Computed values

We ran r²SCAN+U on K2LiFeF6 (P4/mmm) and found that its net magnetic moment μ is 0.00 Bohr magnetons per atom.
When Pb2MnNbO6 (P1) is calculated with r²SCAN+rVV10, the net magnetic moment μ is 0.00 Bohr magnetons per atom.
When Lu6MnBi2 (P-62m) is calculated with r2SCAN, the net magnetic moment μ is 0.06 Bohr magnetons per atom.
When Be8SiAs4 (I4/m) is calculated with r2SCAN, the net magnetic moment μ is 0.00 Bohr magnetons per atom.
We ran r²SCAN+U on CsFeO2 (P41212) and found that its net magnetic moment μ is 0.00 Bohr magnetons per atom.
When CsK2Cd3As3 (P-62m) is calculated with HSEsol, the net magnetic moment μ is 0.00 Bohr magnetons per atom.
We ran r²SCAN+rVV10 on VI3 (Fddd) and found that its net magnetic moment μ is 0.50 Bohr magnetons per atom. Experiment gives VI3 (R-3) a saturation moment per atom of 0.3 μB (magnetization).
We ran HSEsol on NaLi2GaP2 (I-42d) and found that its net magnetic moment μ is 0.00 Bohr magnetons per atom.